DFT results

| Compound | Symmetry | System | Method | Remark | Result | measured |
|---|---|---|---|---|---|---|
| tetragonal CrMoB2 | I41md | - | PBE | - | V/N 9.4 A^3/atom | - |
| monoclinic hafnium oxide | P21/c | - | vdW-DF-C09 | - | V/N 11.4 A^3/atom | volume 11.53 Å³/atom (diffraction) |
| trigonal ordered Ge0.375Si0.625 | P3m1 | (0001) in-plane biaxial strain of -1% | PBE | - | strain perpendicular to the (0001) plane 0.308 % | - |
| triclinic SbNbO4 | P-1 | - | HSE06@PBE | - | theoretical band gap 3.71 eV | SbNbO4 (Pna21): band gap 3.1 eV (powder, diffuse reflectance) |
| NaLaVO4 | I4mm | spins alternating (110) planes | PBE | - | largest on-site spin moment 0.726 Bohr magnetons; energy difference E − E_FM (reference initialized as FM) 30.18 meV per V atom | - |
| alpha-SnWO4 | - | (100) in-plane biaxial strain of -1% | PET-OMAD-S (machine-learned potential) | - | strain energy 1.348 meV atom⁻¹; average in-plane stress (σ_xx + σ_yy)/2 (tensile > 0) -1.680 GPa | - |
| orthorhombic gallium antimonide | Pmmn | - | LDA | - | density of states within about 0.4 eV of the Fermi energy 0.426 states/eV per atom | - |
| A7 antimony | - | [11-20] axis strained by +2%, remaining dimensions unchanged | PBEsol | doubtful: the average over energy may be far from the value at the Fermi level itself, and can even change the other way | density of states within about 0.2 eV of the Fermi energy 0.069 states/eV per atom | - |